Calculated properties

TiNb3Li4 (Im-3m, cubic) by DFT-PBE -> calculated band gap 0.0 eV
(001)-oriented Cd2P3I surface (C2/c, monoclinic), 11.1 Å film by DFT-PBEsol (remark: doubtful: the gap is so narrow that the bands may be crossed or inverted) -> calculated band gap 0.1 eV; vs experimental value: bulk Cd2P3I (C2/c): band gap = 1.74 eV (powder)
(11-20)-oriented Al2PAs surface (R3m, rhombohedral), 7.9 Å film by DFT (LDA) -> calculated band gap 1.2 eV
InGaAl5PAs6 (Cm, monoclinic) by HSE06@PBE -> calculated band gap 1.9 eV
wurtzite InP (P63mc) by PBEsol+D3(BJ) -> calculated band gap 0.6 eV; vs experimental value: InP (P63mc): band gap = 1.42 eV (nanostructure, 300 K, photoluminescence)
Pb2SSe (R-3m), (11-20) surface, 4.3 Å film by DFT-r2SCAN -> calculated band gap 1.9 eV; vs experimental value: bulk PbS0.5Se0.5 (alloy, Fm-3m): band gap = 0.33 eV (300 K)
MgPbO2 (P4mm, tetragonal), nanosheet, 2 layers by PBE0@PBE -> calculated band gap 3.3 eV
alpha-Ga2O3 (R-3c) by HSE06@PBE -> calculated band gap 4.0 eV; vs experimental value: band gap = 5.1 eV (α, corundum)
Hg2SSe (P3m1, trigonal) by HSEsol -> calculated band gap 0.0 eV
(100)-oriented CdZn2S3 surface (I-4m2, tetragonal), 5.9 Å film by HSE06@PBE -> calculated band gap 3.0 eV
(001)-oriented PtCu2 surface (I4/mmm, tetragonal), 14.7 Å film by DFT (LDA) -> calculated band gap 0.0 eV
PbSe, (110) film, about 15 Å thick by LAK -> calculated band gap 0.5 eV
Zr4S5O3 (Pm, monoclinic) by HSE06@PBE -> calculated band gap 1.8 eV
(11-20)-oriented ScGaN2 surface (P3m1, trigonal), 5.0 Å film by DFT-PBEsol -> calculated band gap 1.6 eV
(110)-oriented ZrTaC2 surface (P4/mmm, tetragonal), 9.2 Å film by DFT (LDA) -> calculated band gap 0.0 eV
Co, (001) thin film, about 12 Å thick, with Cu for the outermost Co by DFT-PBE -> calculated band gap 0.0 eV
GeSiO4 (Cmmm) by PBE+D3(BJ) -> calculated band gap 3.0 eV
Cs2ClI (R-3m), (10-10) surface, 10.1 Å film by PBE0@PBE -> calculated band gap 4.8 eV
TiO2 (P42/nmc, tetragonal) by PBE0 -> calculated band gap 4.7 eV; vs experimental value: TiO2 (phase not stated): band gap = 3.0 eV (298 K)
ScInSiGeO7 (P1) by DFT-PBEsol -> calculated band gap 3.3 eV
(001)-oriented scheelite-type ZrSiO4 surface, 13.3 Å film by DFT-PBE -> calculated band gap 4.0 eV; vs experimental value: bulk ZrSiO4 (phase not stated): band gap = 6.5 eV (approximate)
GeO2 (I4/mmm, tetragonal) by DFT (LDA) -> calculated band gap 2.4 eV; vs experimental value: GeO2 (rutile, P42/mnm): band gap = 4.68 eV
In3GaTeSe3 (Cm, monoclinic), nanosheet, 1 layer by PBEsol+D3(BJ) -> calculated band gap 1.6 eV
SnGe2SeTe2 (Cm), (010) surface, 6.3 Å film by HSE06@PBE -> calculated band gap 0.7 eV
MoSeTe (P63mc, hexagonal), nanosheet, 2 layers by PBE0@PBE -> calculated band gap 1.8 eV
PdSeS (P21/c, monoclinic) by vdW-DF2 -> calculated band gap 0.0 eV; vs experimental value: PdSeS (PdS2 type): band gap = 0.65 eV
(001)-oriented pyrite-type RuS2 surface, 8.4 Å film by DFT-HSE06 -> calculated band gap 1.9 eV; vs experimental value: bulk RuS2 (pyrite, Pa-3): band gap = 1.3 eV (indirect, approximate, optical absorption)
Li, (110) thin film, about 10 Å thick by DFT-PBE -> calculated band gap 0.0 eV
(110)-oriented CoNi surface (P4/mmm, tetragonal), 5.2 Å film by LDA (VWN) -> calculated band gap 0.0 eV
beta-InSe (P63/mmc), sheet, 2 layers by HSE06@PBE -> calculated band gap 1.7 eV; vs experimental value: bulk InSe (P63/mmc): band gap = 1.27 eV (300 K, optical absorption)
Bi2Br3Cl3, nanosheet by DFT-r2SCAN -> calculated band gap 3.6 eV
WSTe (Cm, monoclinic), nanosheet, 1 layer by r2SCAN+D3(BJ)-ATM -> calculated band gap 1.6 eV